Computed values

geversite (platinum diantimonide) was studied in r2SCAN+rVV10, where its average volume per atom equals 22.7 Å³ per atom. As measured, it has a volume of 22.28 Å³/atom (diffraction).

Within r2SCAN+rVV10, VOCl (space group Pmmn) is found to have an average volume per atom of 16.2 Å³ per atom. Experimentally, it has a volume of 16.44 Å³/atom (diffraction).

Within SCAN, C14 YOs2 is found to have an average volume per atom of 17.5 Å³ per atom.

Within BEEF-vdW, Ir (iridium) is found to have an average volume per atom of 14.6 Å³ per atom. In experiments on it, the volume is 14.15 Å³/atom (diffraction).